{"formula": "anti-NiAs-type NbN", "xc": "SCAN", "electronic DOS in a window of about ±0.2 eV centered on the Fermi energy [states/eV per atom]": 0.293, "average Fermi velocity [10⁵ m/s]": 4.412, "relative energy E_rel vs. the WC-type polymorph [meV atom⁻¹]": 211.7}
{"formula": "CdZnSn2O6", "sg": "R3", "xc": "WC", "enthalpy of formation [eV per atom]": -1.6}
{"formula": "Sn2GeSi", "sg": "Pm, no. 6", "case": "[010]–[100] shear strain: +2.4%", "xc": "SevenNet-0 (machine-learned potential)", "strain energy per atom [meV atom⁻¹]": 0.779, "shear stress [GPa]": 0.361}
{"formula": "t-Te", "case": "+1% uniaxial strain parallel to [11-20]", "xc": "PBE+D3", "average volume per atom [Å³ per atom]": 34, "experiment": "unstrained Te (P3121): volume = 33.94 Å³/atom (diffraction)"}
{"formula": "PdPtSi", "sg": "F-43m, no. 216", "case": "+3% uniaxial strain parallel to [001]", "xc": "DFT-LDA", "remark": "doubtful", "electronic DOS in a window of about ±0.2 eV centered on the Fermi energy [states/eV per atom]": 0.330, "average Fermi velocity [10⁵ m/s]": 8.270, "strain energy per atom [meV atom⁻¹]": -4.011}
{"formula": "ZrHfO4", "sg": "Pc, no. 7", "case": "P = 3 GPa", "xc": "r2SCAN meta-GGA", "CBM effective mass [m0]": 1.50}
{"formula": "Pb3Y", "sg": "Pm-3m, no. 221", "case": "P = 10 GPa", "xc": "DFT (PBE)", "minimum optical phonon frequency ω_min at the Γ point (imaginary modes negative) [cm^-1]": 81.94}
{"formula": "IrTaO4", "sg": "P21/c, no. 14", "case": "P = 10 GPa", "xc": "DFT (PBEsol)", "remark": "doubtful: the gap is so narrow that the bands may be inverted", "CBM effective mass [m0]": 0.99}
{"formula": "TlCsIF2", "sg": "Imm2, no. 44", "xc": "DFT (PBEsol)", "theoretical energy gap [eV]": 1.9}
{"formula": "TiZrSiGe", "sg": "Pm, no. 6", "xc": "DFT (PBEsol)", "electronic DOS in a window of about ±0.2 eV centered on the Fermi energy [states/eV per atom]": 0.279}
{"formula": "TaKO3", "sg": "Pm-3m, no. 221", "case": "+1% (001) biaxial strain", "xc": "DFT (PBE)", "remark": "without LO-TO splitting", "highest Γ-point phonon frequency [cm^-1]": 507, "experiment": "unstrained TaKO3 (Pm-3m): highest zone-centre phonon = 543 cm⁻¹ (powder, 300 K, infrared reflectivity)"}
{"formula": "GeSb2Se2Te2", "case": "2D sheet", "xc": "DFT-LDA", "theoretical energy gap [eV]": 0.4}
{"formula": "Bi2CoMnV2", "sg": "R3m, no. 160", "case": "keeping the V2MnCoSb2 lattice", "xc": "DFT (PBE)", "arithmetic mean of the Voigt and Reuss shear moduli [GPa]": 39.87, "Young's modulus (Voigt–Reuss–Hill average) [GPa]": 111.6, "elastic modulus C11 [GPa]": 234.4, "elastic modulus C12 [GPa]": 154.8, "elastic modulus C13 [GPa]": 165.9}
{"formula": "AlIn2ScN4", "sg": "P4mm, no. 99", "xc": "DFT (PBE)", "remark": "doubtful", "average ε∞": 9.548}
{"formula": "NbTa2TiC4", "sg": "Cm, no. 8", "case": "+3% equibiaxial strain in (010), other strain components zero", "xc": "SevenNet-l3i5 (machine-learned potential)", "strain energy per atom [meV atom⁻¹]": 40.38, "average in-plane normal stress (+ tensile, − compressive) [GPa]": 18.30}
{"formula": "NbTa2Si6", "sg": "C222, no. 21", "xc": "MACE-MPA-0 (machine-learned potential)", "enthalpy of formation [eV per atom]": -0.5}
{"formula": "Sr2NI", "sg": "R-3m, no. 166", "xc": "DFT (PBE)", "remark": "without LO-TO splitting", "highest Γ-point phonon frequency [cm^-1]": 337}
{"formula": "TiHfSr2O6", "sg": "Fm-3m, no. 225", "xc": "DFT (PBEsol)", "remark": "doubtful: the cells may differ in a second way, such as a distortion that only some of them made, so their differences needn't come from the stated change", "total energy with respect to the Pmm2-ordered phase [meV atom⁻¹]": -10.77}
{"formula": "chalcopyrite ZnSiAs2", "case": "-1% (001) biaxial strain", "xc": "PBE0@PBE", "theoretical energy gap [eV]": 2.5, "experiment": "unstrained ZnSiAs2 (I-42d): band gap = 1.7 eV"}
{"formula": "TiTe2", "sg": "P63/mmc, no. 194", "xc": "DFT (PBE)", "theoretical energy gap [eV]": 0.0, "experiment": "TiTe2 (P-3m1): band gap = 0 eV (metallic, no gap)"}
{"formula": "CoTiGe", "sg": "P-62m, no. 189", "xc": "DFT (PBE)", "magnetic moment [Bohr magnetons per atom]": 0.1}
{"formula": "Sn7C", "sg": "P-43m", "case": "-3% biaxial strain in the (001) plane", "xc": "DFT (PBE)", "ρ [g cm⁻³]": 5.801, "average nearest-neighbor distance [Å]": 2.512, "shortest C–neighbor distance in the first coordination shell [Å]": 2.306, "longest C–neighbour distance in the first coordination sphere [Å]": 2.306, "lattice strain perpendicular to the (001) planes [%]": 4.067}
{"formula": "luzonite-type InGa3P4", "sg": "P-43m, no. 215", "xc": "PBE+D3", "theoretical direct band gap [eV]": 1.130}
{"formula": "GaScY6N8", "sg": "C2/m, no. 12", "xc": "DFT-LDA", "enthalpy of formation [eV per atom]": -1.8}
{"formula": "Cu2AgNi", "sg": "R-3m, no. 166", "xc": "EAM (force field)", "elastic modulus C44 [GPa]": 27.22, "ν_VRH": 0.382, "longitudinal acoustic velocity (polycrystalline average) [km s⁻¹]": 4.107, "isotropic aggregate VS [km s⁻¹]": 1.793, "θD^el [K]": 254.1}
{"formula": "Zn2MgO3", "sg": "Cmc21, no. 36", "case": "ordered, space group Cmc21, 33% unlike pairs", "xc": "DFT (PBE)", "enthalpy of formation [eV per atom]": -1.8}
{"formula": "GeSnI4", "case": "2D sheet, -0.75% in-plane biaxial strain", "xc": "HSE06+D3(BJ)", "electron affinity χ [eV]": 3.7}
{"formula": "PtRuBe2", "sg": "P4/mmm, no. 123", "case": "P = 6 GPa", "xc": "DFT (PBE)", "electronic DOS in a window of about ±0.2 eV centered on the Fermi energy [states/eV per atom]": 0.573, "average Fermi velocity [10⁵ m/s]": 5.096}
{"formula": "Ni4SiGe3", "sg": "Pm, no. 6", "case": "+3% equibiaxial strain in (100), other strain components zero", "xc": "DFT (PBEsol)", "remark": "doubtful", "strain energy per atom [meV atom⁻¹]": 22.45}
{"formula": "ZrHf3O8", "sg": "P-4m2, no. 115", "xc": "r2SCAN+SOC", "average volume per atom [Å³ per atom]": 11}
{"formula": "Ga2MnS4", "case": "2D sheet, +2.25% in-plane biaxial strain", "xc": "DFT (PBE)", "theoretical energy gap [eV]": 0.0}
{"formula": "MoSb", "sg": "P63/mmc, no. 194", "xc": "RPBE", "remark": "doubtful", "average Fermi velocity [10⁵ m/s]": 3.497}